DFT results

YVOSe2 (C2/m), at 10 GPa
functional: r²SCAN
lattice constant a: 11.29 angstrom
lattice parameter b: 3.606 angstrom
lattice constant c: 8.103 angstrom
crystallographic density D_x: 6.324 g cm⁻³
average nearest-neighbor distance ⟨d_NN⟩: 2.275 angstrom
minimum first-shell distance around V: 1.964 angstrom

CdZn2STe2 (I-4m2), +1.5% uniaxial strain along [001]
functional: HSE
remark: without LO-TO splitting
highest Γ-point phonon frequency: 257 cm-1

Sr2HfS4 (Pbam)
functional: SevenNet-l3i5+D3(BJ) (machine-learned potential)
V/N: 24.4 Å³/atom

ScSeH (P-6m2)
functional: DFT-LDA
C13: 49.37 GPa
C33: 232.4 GPa
C44: 94.39 GPa
Poisson's ratio (Voigt–Reuss–Hill average): 0.181
isotropic aggregate V_P: 6.537 km/s
transverse sound velocity v_t of the polycrystalline aggregate: 4.080 km/s

YSc2In3N6 (P-3m1)
functional: GGA-PBEsol
incompressibility: 187 GPa

MgPb2SnS4 (P2/m), uniaxial [100] strain of +2.4%, laterally clamped
functional: SCAN+rVV10
E_strained − E_unstrained: 3.608 meV/atom
applied uniaxial stress (σ > 0 for tension): 2.238 GPa

ScYTa2O8 (P2)
functional: r²SCAN
frequency of the lowest Γ-point optical mode (negative values denote imaginary frequencies): 98.47 cm-1
direction-averaged optical dielectric constant: 4.459
n_avg (long-wavelength limit, mean over directions): 2.112

ZnCd3As8 (P-3m1)
functional: DFT-LDA
V/N: 20.2 Å³/atom

YZr2N3 (I4/mmm), +1% biaxial strain in the (001) plane
functional: SevenNet-0 (machine-learned potential)
E_strained − E_unstrained: 3.756 meV/atom
average in-plane normal stress (+ tensile, − compressive): 4.537 GPa

Zr2SnSe6 (P-3m1)
functional: mTASK
theoretical lowest direct band-gap energy E_dir: 1.870 eV

TiRu7 (Fm-3m)
functional: BLYP
E_form: -0.09 eV atom⁻¹

Li3Ga (Fm-3m), biaxially strained by -1.2% in the (110) plane
functional: PET-OMat-S (machine-learned potential)
remark: without LO-TO splitting
highest Γ-point phonon frequency: 393 cm-1

Cs2NaRhF6 (Fm-3m), +4.5% biaxial strain in the (001) plane, other dimensions held
functional: r²SCAN
static dielectric constant κ: 10.3

PdAu (R-3m)
functional: GGA-PBEsol
room-temperature resistivity: 3.7 μΩ·cm
observed: PdAu (alloy, Fm-3m): resistivity 23.53 μΩ cm (293 K, recommended value from a critical evaluation of measurements)

Rb2AsCl5 (I4mm)
functional: MACE-MPA-0 (machine-learned potential)
C44: 5.27 GPa
Poisson's ratio (Voigt–Reuss–Hill average): 0.262
isotropic aggregate V_P: 2.646 km/s
transverse sound velocity v_t of the polycrystalline aggregate: 1.503 km/s
elastic Debye temperature θ_D: 154.3 K

Sr2BaIn (P4mm)
functional: MS1
E_form: -0.26 eV atom⁻¹

CoPt3 (C2/m)
functional: PET-OMat-S (machine-learned potential)
remark: without LO-TO splitting
highest Γ-point phonon frequency: 202 cm-1

WNi3In2 (P4/mmm)
functional: HSE
E_form: 0.03 eV atom⁻¹

ScInS2 (P6_3/mmc)
functional: MS2
theoretical bandgap energy: 0.54 eV

ZrPdNiGa (F-43m), same cell size and shape as ZrPdNiSn
functional: mBEEF
total magnetic moment per atom: 0.00 μB/atom

MgMo2O4 (Fd-3m)
functional: r²SCAN
V/N: 11.1 Å³/atom

cubic perovskite BaNbO3 (Pm-3m)
functional: r²SCAN
V/N: 13.8 Å³/atom
observed: volume 13.18 Å³/atom (diffraction)

Cs2MoOBr5 (I4mm)
functional: MACE-MPA-0 (machine-learned potential)
remark: without LO-TO splitting
highest Γ-point phonon frequency: 877 cm-1

In2BNP2 (Cm), -2.25% uniaxial strain along [001], other dimensions held
functional: optPBE-vdW
theoretical bandgap energy: 0.00 eV